Simulation summary

At the PBEsol level, Sr₂SH₂ in P3̄m1 (shear strain of +2.25% between the [11̄00] and [0001] directions) shows an onset of strong absorption (10 per μm) of 3.091 eV, a reflectance at 589 nm of 15.51 %, a refractive index at 589 nm of 2.300, an extinction coefficient at 589 nm of 0.000, a refractive index at 193 nm of 2.103 and an extinction coefficient at 193 nm of 1.447.

At the SevenNet-0 (machine-learned potential) level, Zr₂S₃ in C2/m (-1.5% strain applied along the [100] axis) shows a volume of 20.6 Å³ per atom.

At the evGW@r²SCAN level, K2RbAsF6 in Fm-3m shows an onset of strong absorption (10 per μm) of 7.729 eV, a reflectance at 589 nm of 3.104 %, a refractive index at 589 nm of 1.428, an extinction coefficient at 589 nm of 0.000, a refractive index at 193 nm of 1.565 and an extinction coefficient at 193 nm of 0.000.

According to WC, MgScAl6 in P4/mmm (-1% biaxial strain in the (001) plane) has a calculated band gap of 0.00 eV.

At the r2SCAN level, GaIn₄As₃Sb₂ in Imm2 (+2.25% (010) biaxial strain) shows a density of states within about 0.2 eV of the Fermi level of 0.524 states/eV per atom, an energy relative to the unstrained cell of 10.01 meV/atom and a mean in-plane stress, positive in tension of 2.615 GPa.

According to PET-OMAD-S+D3(BJ) (machine-learned potential), Ba3Bi2As4 in C2/c has an energy of formation of -0.68 eV per atom.

At the r²SCAN+D3(BJ) level, Ag₂Se₃ in R3̄m shows an energy of formation of 0.04 eV per atom.

At the HSE06 level, Ba2TiSTe2Se in Immm (on the lattice of Ba2ZrSTe2Se) (remark: doubtful) shows a calculated smallest direct gap of 0.246 eV.

According to r²SCAN+D3(BJ), Ga₂InTe₄ in Pm has a density of 6.088 g/cm³, a mean distance to the nearest neighbour of 2.726 Å, a lattice constant a of 7.441 Å, a lattice constant b of 4.077 Å, a lattice constant c of 13.79 Å and a β of the conventional cell of 94.61 °.

At the r2SCAN level, BaLaAlO4 in Imma shows an energy of formation of -3.10 eV per atom.

At the PBEsol level, Hf₂CAs in P6₃/mmc (-1% (0001) biaxial strain) shows a density of states within about 0.2 eV of the Fermi level of 0.596 states/eV per atom, an energy relative to the unstrained cell of 2.993 meV/atom and a mean in-plane stress, positive in tension of -2.565 GPa.

According to PBEsol, B1 ZnO (-0.5% strain applied along the [111] axis) has an energy relative to the unstrained cell of 0.139 meV/atom and a uniaxial stress, positive in tension of -1.094 GPa.

According to OFR2, MoNi5 in P-62m (at 20 GPa) has a density of states within about 0.2 eV of the Fermi level of 1.056 states/eV per atom.

According to SG4, Ga₂B₃As₃Sb₂ in Imm2 (remark: doubtful: it includes the strain energy of another functional's geometry) has an energy of formation of 0.22 eV per atom.

At the r2SCAN level, NiFe3O6 in Cmmm (remark: not the ground state) shows a mean distance to the nearest neighbour of 1.870 Å.

According to r2SCAN, SnTa₂ in I4/mmm has a bulk modulus of 177 GPa.

Experimentally, unstrained MgSiO3 (Pbca) has a volume of 10.40 Å³/atom (diffraction). According to r²SCAN+D3(BJ), MgSiO₃ post-perovskite (+1.2% strain applied along the [100] axis) has a volume of 8.1 Å³ per atom.

According to r2SCAN, AlGa₄Sb₅ in Cm (+1.5% strain applied along the [0001] axis) has a lattice constant a of 7.511 Å, a lattice constant b of 4.336 Å, a lattice constant c of 18.15 Å, a density of 5.187 g/cm³, a mean distance to the nearest neighbour of 2.665 Å and a shortest distance from Ga to its first shell of neighbours of 2.663 Å.

According to GW (G0W0 from r²SCAN), CdInCsCl₆ in P312 (with the lattice vectors of CsGaCdCl₆) has a calculated band gap of 6.47 eV.

At the BLYP+D3 level, Se₂Te in C2 shows a volume of 30.8 Å³ per atom.

At the r2SCAN level, Co₆MnTi in P4/mmm (remark: doubtful) shows a volume of 11.7 Å³ per atom.

At the PBEsol level, GaB₄N₃P₂ in R3m shows a volume of 9.3 Å³ per atom.

According to r²SCAN+SOC, NbHfSeTe₃ in Pm has a density of states within about 0.2 eV of the Fermi level of 0.511 states/eV per atom.

At the PBEsol level, Ba4AsS3 in Pm-3m shows a volume of 32.6 Å³ per atom.